First-principles data

* Ba<sub>3</sub>SrTa<sub>2</sub>O<sub>9</sub> (P-3m1): DFT-HSE06 average volume per atom 16 Å^3/atom; vs measured: Ba3SrTa2O9 (P63/mmc): volume 16.34 Å³/atom (diffraction)
* V2Co (I4/mcm): DFT-r2SCAN average volume per atom 12 Å^3/atom
* Ag<sub>10</sub>PtAu (Fmmm): SOGGA average volume per atom 16 Å^3/atom
* Pt4Pd6LiAg (I4/mmm): r²SCAN+rVV10 average volume per atom 15 Å^3/atom
* ScTi (P-6m2), 3 + 3 superlattice: SevenNet-l3i5 (machine-learned potential) average volume per atom 21 Å^3/atom
* Ti<sub>4</sub>Cu<sub>3</sub>Hg (I4/mmm): DFT-HSE06 average volume per atom 15 Å^3/atom
* ordered BeS<sub>0.5</sub>Se<sub>0.5</sub> (P-4m2), +1.6% strain applied along the [110] axis: DFT-PBEsol average volume per atom 16 Å^3/atom
* SnSiGe2 (Pmm2): DFT-PBEsol average volume per atom 25 Å^3/atom
* CaMgCdSb<sub>2</sub> (Cm): PET-OMAD-S (machine-learned potential) average volume per atom 28 Å^3/atom
* GeSbTe3 (R3m), -0.8% uniaxial strain along [1-100]: optB88-vdW average volume per atom 31 Å^3/atom
* MgZrIrTl (F-43m): PET-MAD-S 1.6 (machine-learned potential) average volume per atom 19 Å^3/atom
* Cu<sub>2</sub>ZrP<sub>2</sub> (P-3m1): DFT-HSE06 average volume per atom 16 Å^3/atom
* SrAg2Au (R3m): DFT-HSE06 average volume per atom 25 Å^3/atom
* Nb<sub>4</sub>Rh<sub>4</sub>Sn<sub>3</sub>Sb (P-43m): DFT-PBEsol average volume per atom 19 Å^3/atom
* scheelite-type YVO<sub>4</sub>, -2% strain applied along the [001] axis: DFT-PBEsol average volume per atom 12 Å^3/atom; vs measured: unstrained YVO4 (I41/amd): volume 13.28 Å³/atom (diffraction)
* ZnTe (P6<sub>3</sub>mc): DFT-r2SCAN average volume per atom 29 Å^3/atom; vs measured: ZnTe (F-43m): volume 28.22 Å³/atom (diffraction)
* ordered Mg<sub>0.6</sub>Zn<sub>0.4</sub>O (R-3m), P = 4 GPa: PET-OMAD-S (machine-learned potential) average volume per atom 9 Å^3/atom
* ZnMg3S3Se (R3m): DFT-r2SCAN average volume per atom 23 Å^3/atom
* CsIF (I4/mmm): DFT-r2SCAN average volume per atom 34 Å^3/atom
* MgGeO<sub>3</sub> (P2<sub>1</sub>/m), biaxially strained by +1.2% in the (001) plane: HSE06+D3 average volume per atom 12 Å^3/atom; vs measured: unstrained MgGeO3 (C2/c): volume 10.88 Å³/atom (293 K, diffraction)
* ordered CsCdBr<sub>0.5</sub>Cl<sub>2.5</sub> (Cm): DFT-r2SCAN average volume per atom 30 Å^3/atom
* AuGaTe<sub>2</sub> (I-42d), +3.6% strain applied along the [110] axis: MACE-MPA-0 (machine-learned potential) average volume per atom 31 Å^3/atom
* Cu<sub>2</sub>InBTeSe<sub>3</sub> (P1): DFT-r2SCAN average volume per atom 22 Å^3/atom
* BePb<sub>2</sub>SnTe<sub>4</sub> (P2/m): PET-MAD-S 1.6 (machine-learned potential) average volume per atom 30 Å^3/atom
* YPd<sub>5</sub>Te (P4/mmm): DFT-r2SCAN average volume per atom 18 Å^3/atom
* Cs2KCo3Se6 (C2/m), +2.4% biaxial strain in the (100) plane: DFT-r2SCAN average volume per atom 24 Å^3/atom
* LaAuZnP<sub>2</sub> (P3m1): DFT-HSE06 average volume per atom 21 Å^3/atom
* TaCu<sub>2</sub>Al (P4/mmm): DFT-HSE06 average volume per atom 14 Å^3/atom
* MgZr<sub>2</sub>Au<sub>3</sub> (P4/mmm): EAM (force field) (remark: doubtful: it relaxed to a cell whose proportions differ from the given one's by over 8%) average volume per atom 21 Å^3/atom
* Nb2AsP (Imm2): DFT-HSE06 average volume per atom 16 Å^3/atom
* ordered In<sub>0.6</sub>Al<sub>0.4</sub>As<sub>0.2</sub>Sb<sub>0.8</sub> (R3m), P = 1 GPa: DFT-HSE06 average volume per atom 31 Å^3/atom
* Li<sub>3</sub>AgI<sub>4</sub> (I-42m): r²SCAN+SOC average volume per atom 34 Å^3/atom